* wurtzite GaN [P63mc], -2% biaxial strain in the (0001) plane: PBEsol modulus of rigidity (Hill average) 107.8 GPa, aggregate Young's modulus Y (VRH) 277.2 GPa, elastic constant C11 377.8 GPa, elastic constant C12 160.0 GPa, elastic constant C13 108.2 GPa [expt.: unstrained GaN (P63mc): Young's modulus 308 GPa (single crystal), C12 145 GPa (single crystal, 300 K); unstrained GaN (wurtzite, P63mc): shear modulus 121 GPa (single crystal, indentation), C11 390 GPa (single crystal, bulk), C13 106 GPa (single crystal, bulk)]
* c-boron nitride, -0.5% isotropic strain within the (001) plane: PBEsol modulus of rigidity (Hill average) 393.6 GPa, aggregate Young's modulus Y (VRH) 887.3 GPa, E_strain 0.858 meV/atom, average in-plane stress (tensile positive) -4.534 GPa, Poisson's ratio (Voigt–Reuss–Hill average) 0.127 [expt.: unstrained BN (cubic (c-BN), F-43m): shear modulus 405 GPa; unstrained BN (cubic, F-43m): Young's modulus 850 GPa (ceramic, 298 K), Poisson's ratio 0.15]